DFT results

MnAlF5 (space group Immm), (100) plane strained biaxially by +0.8%
functional: LDA
net magnetic moment μ: 0.71 μB per atom

ZnLi3 (space group Pm-3m), in the ZnAg3 lattice
functional: r²SCAN
remark: without LO-TO splitting
highest Γ-point phonon frequency: 412 cm⁻¹

3C-SiC (space group F-43m), +0.5% biaxial strain in the (111) plane
functional: WC
strain energy per atom: 0.948 meV/atom
average in-plane stress (tensile positive): 2.917 GPa

Pb2MnI6 (space group P-31m)
functional: r2SCAN+rVV10
E_f: -1.03 eV/atom

InGa3AlN5 (space group R3m), (0001) biaxial strain, ε∥ = +1.6%, ε⊥ = 0
functional: HISS
calculated smallest valence-to-conduction band gap at the same k-point: 2.795 eV
strain energy per atom: 8.941 meV/atom
average in-plane stress (tensile positive): 7.379 GPa

Ag2InGa (space group P4/mmm)
functional: HSE06
calculated band gap: 0.00 eV

MoSnO4 (space group P213)
functional: r²SCAN
mass density: 4.698 g cm⁻³
average nearest-neighbor distance ⟨dNN⟩: 1.832 Å
length of lattice vector a: 7.331 Å
average Mo-site bond length (4 nearest neighbors): 1.768 Å
expt.: a = 7.263 Å (powder XRD)

A15 iron (space group Pm-3n), (001) plane strained biaxially by +1.2%
functional: r²SCAN
mass density: 7.590 g cm⁻³
average nearest-neighbor distance ⟨dNN⟩: 2.365 Å
smallest first-neighbour distance of iron: 2.277 Å
longest Fe bond length in the first coordination shell: 2.829 Å
perpendicular strain ε⊥ along the (001) normal: -0.523 %
expt.: unstrained Fe (bcc, Im-3m): density 7.8 g/cm³

PbCdSn2Se4 (space group P2/m), (001) plane strained biaxially by -0.8%
functional: PBEsol
mean atomic volume: 25.7 Å³/atom

NbCo2B4 (space group Immm)
functional: HSE06
E_f: -0.41 eV/atom

Zn2Al (space group P-3m1)
functional: r²SCAN
E_f: 0.02 eV/atom

NbVF6 (space group I4/mmm), uniaxial strain ∥ [110]: +1%
functional: PBEsol
density of states N(E) averaged over approximately EF ± 0.4 eV: 0.517 states/eV per atom
highest phonon frequency at q = 0 for the cell used in the calculation: 546.3 cm⁻¹
largest on-site spin moment: 1.994 μ_B
strain energy per atom: 1.174 meV/atom
uniaxial stress σ (positive in tension): 2.360 GPa